Simulation summary

compound; symmetry; system; theory; remark; highest phonon wavenumber at q = 0 (without LO–TO splitting) [cm-1]; measured
Cr6AlGe; Pm-3; on the lattice of Mo6AlGe; MACE-MPA-0 (machine-learned potential); without LO-TO splitting; 234; -
LaNi4Ge; Cmmm; -; PBEsol; without LO-TO splitting; 291; -
NiTe; R-3m; -2% uniaxial strain along [1-100]; r2SCAN+D3(BJ); without LO-TO splitting; 248; -
InB3N2As2; Amm2; -; PBEsol; without LO-TO splitting; 1311; -
MgVO3; Cmcm; +0.8% biaxial strain in the (100) plane; HSE06; without LO-TO splitting; 1009; -
BaPb3Ga4O10; P1; -; PBEsol; without LO-TO splitting; 784; -
GaAlAs2; C2/m; -; r²SCAN; without LO-TO splitting; 361; -
zinc-blende HgTe; -; -1% uniaxial strain along [111]; PBEsol; without LO-TO splitting; 110; HgTe (zinc blende, F-43m): highest zone-centre phonon 116 cm⁻¹ (film, 1.5 K, resonant Raman scattering)
Ag4S3; I41/amd; -; r²SCAN; without LO-TO splitting; 356; -
VIr2Rh; P4/mmm; -1% biaxial strain in the (110) plane; optB88-vdW; without LO-TO splitting; 226; -
SrAg2Ga; R-3m; +0.8% uniaxial strain along [1-100]; PBEsol; without LO-TO splitting; 173; -
Ca3Ga2O6; I4/mmm; at 9 GPa; r2SCAN+D3(BJ)-ATM; without LO-TO splitting; 753; -